Simulation summary

Experiment gives AuIn2 (Fm-3m) a volume of 22.91 Å³/atom (diffraction) and a formation enthalpy of -18 kcal/mol (298.15 K). Calculations on fluorite-type AuIn₂ (compare: elements) with LDA yield a V_0 (LDA) of 22.53 Å3/atom and a LDA formation energy of -0.272 eV/atom.
When YRh5 (P6/mmm) is measured, the volume is 16.38 Å³/atom (diffraction). With LDA, we obtain for hexagonal YRh₅ in P6/mmm (compare: mixture) a V_0 (LDA) of 15.97 Å3/atom and a LDA formation energy of -0.263 eV/atom.
Calculations on tetragonal TiGeO₄ in I4₁md (compare: mixture) with LDA yield a V_0 (LDA) of 9.64 Å3/atom and a LDA formation energy of -2.661 eV/atom.
Calculations on Ta4ZnB in P4/mcc (compare: mixture) with LDA yield a V_0 (LDA) of 14.45 Å3/atom and a LDA formation energy of -0.321 eV/atom.
Calculations on cubic Ca₂Ir₂O₇ in Fd3̄m (compare: mixture) with LDA yield a V_0 (LDA) of 11.55 Å3/atom, a LDA formation energy of -1.994 eV/atom and a highest LDA on-site magnetic moment of 0.11 μ_B.
Experiment gives V5Ge3 (I4/mcm) a formation enthalpy of -331.8 kJ/mol, or -0.4299 eV/atom (tetragonal, 298 K). Experiment gives V5Ge3 (P63/mcm) a volume of 14.23 Å³/atom (diffraction). With LDA, we obtain for tetragonal V₅Ge₃ in I4/mcm (compare: elements) a V_0 (LDA) of 13.02 Å3/atom, a LDA formation energy of -0.436 eV/atom and a highest LDA on-site magnetic moment of 0.00 μ_B.